Calculated properties

Mo2Se3Te (P3m1), +1.2% biaxial strain in the (0001) plane by PBE+D3(BJ) → unit cell dimension a 3.371 Å, lattice parameter c 12.90 Å, density 7.278 g/cm^3, avg. NN distance r_NN 2.570 Å, d_min(Te–first shell) 2.708 Å, longest Te bond length in the first coordination shell 2.708 Å
SnWS4, sheet by optB88-vdW → DOS within ~0.2 eV of E_F 0.277 states/eV per atom
InS (Fm-3m), constrained to the InSe lattice by PBEsol+SOC → DOS within ~0.2 eV of E_F 0.542 states/eV per atom
ordered Hf0.5Zr0.5S2, free-standing 2D crystal, biaxial strain ε_∥ = +3% by PW91 → electron affinity 5.2 eV
cubic perovskite LaAlO3, -3% strain applied along the [110] axis by GW (G₀W₀@PBE) → calculated electronic band gap 4.5 eV [observed: unstrained LaAlO3 (amorphous): band gap = 5.6 eV]
defect chalcopyrite ZnGa2Se4, +1% (001) biaxial strain by DFT-PBEsol → volume 24 Å³ per atom
Nd2O2Se (P-3m1) by DFT-PBE → unit cell dimension a 3.993 Å, lattice parameter c 6.999 Å, density 6.864 g/cm^3, avg. NN distance r_NN 2.478 Å, d_min(O–first shell) 2.329 Å, longest O bond length in the first coordination shell 2.382 Å [observed: a = 3.975, c = 6.985 Å (diffraction)]
La4Ni3O8 (I4/mmm), +2% (001) biaxial strain by revPBE (remark: doubtful) → DOS within ~0.4 eV of E_F 0.330 states/eV per atom, spin polarization P close to the Fermi level -56.02 %
ordered Mg0.25Cd0.25Zn0.5O (P3m1), -2% strain applied along the [11-20] axis by DFT-PBE → calculated electronic band gap 0.5 eV
C15 CaPd2 (Fd-3m), at 8 GPa by DFT (r2SCAN) → lowest optical phonon frequency at Γ (imaginary shown as negative) 67.33 cm-1
InGaAlAs3 (P3m1) by DFT (r2SCAN) → calculated lowest direct bandgap 0.576 eV
ordered In0.5Ga0.5AlSe3 (Cm), (001) in-plane biaxial strain of +2.4%, no out-of-plane cell relaxation by HSE06@PBE → calculated lowest direct bandgap 1.977 eV
InSe (Fm-3m), constrained to the InTe lattice by PBEsol+SOC → DOS within ~0.2 eV of E_F 0.651 states/eV per atom, Fermi velocity averaged over the Fermi surface 6.573 10⁵ m/s
TaVSi4 (P2), (100) in-plane biaxial strain of +2%, no out-of-plane cell relaxation by DFT-PBE → DOS within ~0.4 eV of E_F 0.397 states/eV per atom
Sr2Hg4CdIn (R-3m), +0.8% uniaxial strain along [1-100] by vdW-DF-cx → DOS within ~0.2 eV of E_F 0.396 states/eV per atom, E_strain 0.263 meV per atom, stress along the uniaxial loading direction (positive for tension) 0.325 GPa
ordered In0.5Ga0.25Al0.25N (Fmm2) by PET-OMat-S (machine-learned potential) → volume 13 Å³ per atom